HSE gives C4H6N4O4 (No. 2) a calculated E_g^dir of 2.96 eV and a calculated E_g (with SOC) of 2.92 eV. HSE gives KNaCmF6 (P-3) a calculated E_g^dir of 2.20 eV and a calculated E_g (with SOC) of 2.09 eV. HSE predicts that AgZrSi2O7 (No. 5) has a calculated E_g^dir of 2.18 eV. HSE predicts that CsVP2O7 (No. 14) has a calculated E_g^dir of 3.03 eV. HSE gives cubic Rb2KYF6 a calculated E_g^dir of 8.24 eV and a calculated E_g (with SOC) of 8.23 eV. HSE predicts that CaPb3Br8 (No. 166) has a calculated E_g^dir of 3.80 eV, a calculated E_g (with SOC) of 3.19 eV and a calculated direct band gap with SOC of 3.26 eV. HSE gives Li3AlBi2 (No. 72) a calculated E_g^dir of 0.74 eV and a calculated E_g (with SOC) of 0.00 eV. HSE gives CuUI6 (No. 5) a calculated E_g^dir of 1.38 eV. In the lab, NaAsSe2 (Pc) shows a band gap of 1.87 eV (gamma, monoclinic Pc, powder, 300 K, diffuse reflectance). r2SCAN+rVV10 predicts that gamma-NaAsSe2 has a calculated E_g^dir of 1.34 eV. HSE gives C5H4N4O (No. 15) a calculated E_g^dir of 4.27 eV and a calculated E_g (with SOC) of 3.91 eV. HSE gives Gd2US5 (Pnma) a calculated E_g^dir of 1.61 eV. GW (G₀W₀@r2SCAN) predicts that ordered ZnSiAs0.5P1.5 (No. 5) has a calculated E_g^dir of 2.04 eV, a renormalisation factor Z at the valence-band maximum of 0.78, a Z factor at the conduction band edge of 0.80, a calculated E_g (with SOC) of 2.03 eV and a calculated direct band gap with SOC of 2.03 eV. HSE predicts that LiAgNp2O2Te2 (P-4m2) has a calculated E_g^dir of 2.45 eV. r2SCAN+rVV10 predicts that Cs3LaAc2S6 (No. 12) has a calculated E_g^dir of 2.95 eV and a calculated E_g (with SOC) of 2.84 eV. HSE gives Rb2PdCrS4 (No. 70) a calculated E_g^dir of 1.28 eV and a calculated E_g (with SOC) of 1.13 eV. HSE predicts that C2H8NNaO6P2 (No. 2) has a calculated E_g^dir of 7.26 eV and a calculated E_g (with SOC) of 7.23 eV.